Experimentally, Sr2IrO4 (I41/acd) has an ordered moment of 0.208 μB (tetragonal layered perovskite, single crystal, for Ir, 4 K, single-crystal neutron diffraction). Within r²SCAN, Sr2IrO4 in I41/acd is found to have a site moments (Ir) of 0.47 μB.

Within r²SCAN, Al₂Ti₆C in Fm3̄m is found to have a site moments (Ti) of 0.21 μB.